Simulation summary

HSE12 gives BaPt2Zn2 [I4/mmm] a computed band gap of 0.00 eV.
Experimentally, Co2MnSn (Fm-3m) has a volume of 13.57 Å³/atom (diffraction). rMS-RPBEl gives L21 Co₂MnSn a volume of 13.2 Å³/atom.